Computed values

Crystal & Space group & Case & experiment & Functional & Remark & Volume [Å³ per atom] \\
\hline
In2S3 & R-3m & +1.5% biaxial strain in the (0001) plane & unstrained In2S3 (R-3c): volume = 21.83 Å³/atom (diffraction) & LDA & - & 21.5 \\
A15 Nb$_3$Ir & - & - & volume = 16.92 Å³/atom (diffraction) & MACE-MPA-0 (machine-learned potential) & - & 17.4 \\
SiMoN$_2$ & #156 & - & - & PET-OMat-S (machine-learned potential) & - & 10.6 \\
HfTaC$_2$ & #123 & - & - & PBE & - & 11.9 \\
ZrTiVSi$_3$ & #38 & - & - & r2SCAN & - & 15.5 \\
Zr$_3$Si$_5$C$_8$ & #81 & - & - & rSCAN & - & 12.4 \\
tetragonal scheelite BiVO$_4$ & - & +0.75% [110] uniaxial strain & unstrained BiVO4 (Pbcn): volume = 13.44 Å³/atom (diffraction) & SevenNet-l3i5 (machine-learned potential) & - & 13.2 \\
GeSi$_6$C$_6$Sn & #160 & -1% [11-20] uniaxial strain & - & MACE-MPA-0 (machine-learned potential) & doubtful & 12.4 \\
Ta$_3$NbC$_4$ & #47 & - & - & PBE & - & 11.2 \\
HgBi3 & Pm-3m & - & - & SCAN & - & 29.5 \\
PtPb$_4$ & #68 & - & PtPb4 (P4/nbm): volume = 26.55 Å³/atom (diffraction) & PET-MAD-S 1.6 (machine-learned potential) & - & 28.2 \\
hcp Hf & - & - & volume = 22.35 Å³/atom (diffraction) & PBEsol & - & 21.5 \\
AuTlO$_2$ & #166 & - & - & revPBE+D3(BJ) & - & 14.6 \\
Hg$_2$STe & #156 & - & - & r2SCAN & - & 30.7 \\
TaNbO$_5$ & #25 & -3% [001] uniaxial strain & - & PBE & - & 13.9 \\
PbGeCSe & #160 & - & - & LDA & - & 19.4 \\
In$_4$PSb$_3$ & #25 & +1.2% [001] uniaxial strain & - & PBEsol & - & 32.3 \\
Sn$_3$Ge$_5$ & #6 & at 0.5 GPa & - & PET-OMat-S (machine-learned potential) & - & 28.2 \\
SiSe$_2$ & #72 & - & volume = 28.28 Å³/atom (diffraction) & PET-MAD-S 1.6+D3(BJ) (machine-learned potential) & - & 28.1 \\
Pt$_3$SSe$_5$ & #156 & - & - & PBE+D3(BJ) & - & 19.3 \\
PbAs$_2$S$_4$ & #62 & -1.5% [001] uniaxial strain & unstrained PbAs2S4 (Pnma): volume = 23.16 Å³/atom (diffraction) & PBE & - & 23.5 \\
SnGePbSiO$_8$ & #44 & - & - & r2SCAN & - & 10.7 \\
BaAlSiH & P3m1 & -0.5% biaxial strain in the (0001) plane & - & LDA & - & 19.8 \\
rock-salt BaS & Fm-3m & - & volume = 32.58 Å³/atom (diffraction) & PBEsol & - & 31.7 \\
ZnTe & #216 & under biaxial strain of +1.5% in the (110) plane & unstrained ZnTe (F-43m): volume = 28.08 Å³/atom (diffraction) & bond-order (force field) & - & 27.8 \\
GeSi$_3$O$_8$ & #71 & under biaxial strain of +1.5% in the (001) plane & - & rigid-ion Morse (force field) & - & 8.8 \\
InGa$_4$AlAs$_6$ & #156 & - & - & GFN1-xTB (tight binding) & - & 23.7 \\
SrCaAl$_2$O$_6$ & #123 & - & - & CHGNet 0.3.0 (machine-learned potential) & - & 10.9 \\
NiSiC & #216 & - & - & r2SCAN & - & 10.5 \\
LiMnAsO$_4$ & #62 & -0.5% [001] uniaxial strain & - & PBE & not the ground state & 11.9 \\
Nb$_6$AsP$_5$ & #8 & -1% [001] uniaxial strain & - & PBE & - & 16.2 \\
Y$_3$Sc$_4$N$_7$ & #12 & C2/m configuration, 48% heteroatomic pairs & - & PET-OMAD-S (machine-learned potential) & - & 12.5 \\